Simulation summary

formula	symmetry	system	experiment	functional	remark	net magnetic moment μ [Bohr magnetons per atom]
BaIrAsO6	P312	-	-	PBEsol+SOC	-	0.00
Zr2VFe3	R-3m	under 4 GPa pressure	-	r²SCAN+rVV10	doubtful	0.62
V2PtS4Se2	P3m1	-	-	PBEsol+SOC	-	0.23
defect chalcopyrite manganese gallium selenide	-	biaxially strained by -3.6% in the (001) plane	-	v2-sregTM	-	0.71
Ba2LaRuO6	P-1	-	-	HSE06	not the ground state	0.30
CrFe2Si	I4/mmm	-	CrFe2Si (Fm-3m): saturation moment per atom = 0.5125 μB (polycrystal, 5 K, saturation magnetisation)	r2SCAN	doubtful	0.50
Sc2CrAuC	P4/mmm	under 4 GPa pressure	-	r²SCAN+SOC	-	0.48
MoVSe2Te2	P3m1	-	-	HSE06	-	0.17
ReNb2S2Se4	P3m1	-	-	rVV10	-	0.08
FeIr2Rh	I-4m2	under 4 GPa pressure	-	r²SCAN+rVV10	-	0.89
ordered Fe4CoSn0.5Si0.5	I4/mmm	-	-	r2SCAN	-	2.00
L12 TiCo3	-	biaxially strained by +0.75% in the (001) plane	-	SOGGA	-	0.63
Ti2MoVN4	P3m1	-	-	HSE06	-	0.41
Ba2SrRuSe6	I4/m	-	-	LDA	-	0.08
L10 FePt	P4/mmm	+2% uniaxial strain along [100]	unstrained FePt (P4/mmm): net moment = 1.7 μB/atom	r2SCAN	-	1.81
VTe2	R3m	-	-	r²SCAN+rVV10	-	0.33
VCdI4	C2/m	-	-	r²SCAN+D3(BJ)	-	0.50
L10 NiFe	P4/mmm	strained +2.4% in shear between [001] and [100]	unstrained NiFe (alloy, Fm-3m): saturation moment per atom = 1.64 μB (magnetic induction)	PBEsol	-	1.61
RhNiCu2	Pmm2	-	-	HSE06	-	0.49
FeGa2Te4	P-42m	-	-	HSE06	not the ground state	0.57
Mn2FePb	P4/mmm	-	-	PBEsol+SOC	-	2.00
AgMnInTe3	P1	+1.5% biaxial strain in the (100) plane	-	WC	-	0.00
CaMnAs	P4/nmm	-	-	LDA	-	0.70
CrCo5	Cmmm	-	-	PBEsol	doubtful	0.61